[r2SCAN+D3(BJ)-ATM] cuprous oxide (P4₃2₁2, #96): cell volume per atom = 12.5 Å^3/atom; vs observed: Cu2O (Pn-3m): volume 12.96 Å³/atom (diffraction)
[PET-OMat-S (machine-learned potential)] Ba₂NiF₆ (P3̄m1, #164): cell volume per atom = 15.0 Å^3/atom
[GGA-PBEsol] SrPtPoO₆ (P312, #149): cell volume per atom = 14.9 Å^3/atom
[r²SCAN] ScCuGe (P6̄2m, #189): cell volume per atom = 16.1 Å^3/atom
[vdW-DF3-opt1] Si3Ge2C (Cmc21): cell volume per atom = 16.8 Å^3/atom
[rVV10] Cu₂AgSn₃Sb₃ (R3, #146): cell volume per atom = 25.6 Å^3/atom
[r²SCAN] Zr₄Ta₄Rh (I4/mmm, #139): cell volume per atom = 19.2 Å^3/atom
[LDA] CuAs2Se (P3m1): cell volume per atom = 19.9 Å^3/atom
[r2SCAN+rVV10] Mg₂La₃In (P4/mmm, #123): cell volume per atom = 30.9 Å^3/atom
[r2SCAN+D3(BJ)-ATM] ZnInNO (Pca2₁, #29): cell volume per atom = 13.6 Å^3/atom
[r²SCAN] MgYSc₄ (P4/mmm, #123): cell volume per atom = 25.8 Å^3/atom
[r²SCAN] FrRhF₆ (R3̄, #148): cell volume per atom = 18.3 Å^3/atom
[MACE-MPA-0 (machine-learned potential)] BaLaPd2P2 (P-3m1): cell volume per atom = 22.9 Å^3/atom
[GGA-PBEsol] RhGe (Pnma): cell volume per atom = 14.9 Å^3/atom; vs observed: volume 15.01 Å³/atom (diffraction)
[GGA-PBEsol] W₅Ag₂ (C2/m, #12): cell volume per atom = 15.9 Å^3/atom
[LDA] PdNiSi₂ (P2₁/m, #11): cell volume per atom = 13.0 Å^3/atom
[r2SCAN+rVV10] GeI2 (P63mc): cell volume per atom = 35.6 Å^3/atom; vs observed: GeI2 (P-6m2): volume 32.94 Å³/atom (diffraction)
[MEAM (force field)] cobalt (P6/mmm, #191): cell volume per atom = 11.2 Å^3/atom; vs observed: Co (Fm-3m): volume 11.13 Å³/atom (diffraction)
[GGA-PBEsol] ordered Ta₁.₅Nb₀.₅CN (Pmm2, #25): cell volume per atom = 11.0 Å^3/atom
[GGA-PBEsol] Y3MnAl3Ge2 (P-62m): cell volume per atom = 19.0 Å^3/atom
[r²SCAN] ordered Si₀.₅Ge₀.₂₅Sn₀.₂₅ (Ama2, #40): cell volume per atom = 24.2 Å^3/atom
[SG4] LiNbO3-type magnesium titanate: cell volume per atom = 10.1 Å^3/atom; vs observed: MgTiO3 (R-3): volume 10.25 Å³/atom (diffraction)
[GGA-PBEsol] TiCo (Immm, #71): cell volume per atom = 12.8 Å^3/atom
[r²SCAN] CsRb3Se12 (P1): cell volume per atom = 34.3 Å^3/atom